[revPBE] SiP2O7 [P63/m], started as P63: E − E(P63/m) = 0.00 meV/atom
[PBE] Y2GeSiO7 [Cm], -0.5% equibiaxial strain in (010): E(ε) − E(0) = 0.486 meV/atom, average in-plane stress (tensile positive) = -0.988 GPa
[LDA] PdPtAu2 [P-6m2]: calculated energy band gap = 0.00 eV
[TPSS] Ni2SSe [R-3m]: V/N = 14.1 Å^3/atom
[PBEsol] aluminum tantalate [C2/m]: ΔHf = -3.03 eV/atom
[PBEsol] Mg2Co3Pd3C2 [P-4m2]: ΔHf = -0.08 eV/atom
[LAK] SiGe [C2/c]: calculated energy band gap = 1.09 eV [lab value: Si0.5Ge0.5 (alloy, amorphous): optical gap 1.45 eV (film, hydrogenated a-Si,Ge:H, about 50 at.% Ge, glow discharge, Tauc plot)]
[r2SCAN] ordered Hf0.25Ti0.75Si [P21/m], P21/m configuration, 30% heteroatomic pairs: mass density = 5.880 g/cc, average nearest-neighbor distance = 2.500 Å, lattice parameter a = 6.623 Å, b = 3.668 Å, lattice parameter c = 10.10 Å, cell angle beta (conventional cell) = 90.49 deg
[PBE] ordered Mg0.5Cd0.5SnO3 [R3], -0.75% equibiaxial strain in (11-20): strain component in the direction normal to (11-20) = 0.566 %
[SevenNet-0 (machine-learned potential)] CuAlTi2O6 [P4/mmm]: V/N = 11.1 Å^3/atom
[PBE] GaB4N3As2 [R3m] (remark: doubtful: it includes the strain energy of another functional's geometry): ΔHf = -0.02 eV/atom
[PET-MAD-S 1.6 (machine-learned potential)] chalcopyrite copper indium telluride, +2.25% biaxial (110) strain at constant perpendicular cell length: E(ε) − E(0) = 10.19 meV/atom, average in-plane stress (tensile positive) = 2.254 GPa
[PBE] NiFe [C2/m]: electronic DOS in a window of about ±0.2 eV centered on the Fermi energy = 0.863 states/eV per atom, Fermi velocity averaged over the Fermi surface = 3.041 10⁵ m/s, spin polarization near EF = -63.12 %, largest single-site spin moment (m_max) = 2.642 Bohr magnetons [lab value: Fe0.5Ni0.5 (alloy, Fm-3m): ordered moment 2.6 μB (for Fe, neutron diffraction and magnetometry)]
[PET-OMAD-S (machine-learned potential)] SnPb2CGe2 [I-4m2]: V/N = 25.8 Å^3/atom
[PBE] zinc-blende FeN [F-43m], +1% biaxial strain in the (001) plane: lowest optical phonon frequency at Γ (imaginary shown as negative) = 623.5 cm-1
[PET-OMAD-S (machine-learned potential)] La7Ni3 [P63mc], under +1.5% shear between [11-20] and [0001]: E(ε) − E(0) = -0.011 meV/atom, shear stress component = 0.039 GPa
[PBE] K2LiInCl6 [P4/mmm] (remark: doubtful: it includes the strain energy of another functional's geometry): ΔHf = -1.60 eV/atom
[PET-OMat-S (machine-learned potential)] Ti2TaPd3Ge3 [Amm2], -1.5% equibiaxial strain in (100): E(ε) − E(0) = 2.221 meV/atom, average in-plane stress (tensile positive) = -1.275 GPa
[PBE] manganese telluride [Fm-3m]: electronic DOS in a window of about ±0.2 eV centered on the Fermi energy = 0.675 states/eV per atom, Fermi velocity averaged over the Fermi surface = 5.033 10⁵ m/s, spin polarization near EF = -24.85 %, largest single-site spin moment (m_max) = 4.084 Bohr magnetons [lab value: MnTe (P63/mmc): ordered moment 4.62 μB (for Mn, at 2 K, by neutron diffraction, on a single crystal)]
[PBE+D3(BJ)] MgIn3 [P4/mmm], started as P4/mmm: calculated energy band gap = 0.00 eV
[PBEsol] orthorhombic tridymite (SiO2) [C2221], +4.5% uniaxial strain along [010]: average electron effective mass = 0.56 mₑ [lab value: SiO2 (amorphous): electron mass 0.5 m_e (film, tunnelling effective mass, thermally grown thin oxide, Fowler-Nordheim tunnelling)]
[PBE] AlB2 [P6/mmm], -4.5% biaxial strain in the (0001) plane, other dimensions held (remark: without LO-TO splitting): maximum zone-center phonon frequency (no LO-TO splitting) = 1159 cm-1 [lab value: unstrained AlB2 (hexagonal AlB2-type, P6/mmm): highest zone-centre phonon 980 cm⁻¹ (Raman scattering)]
[RPBE] BNbC2 [P63mc]: calculated energy band gap = 0.00 eV
[PBE] LuTiFe11C [Imm2]: ΔHf = -0.11 eV/atom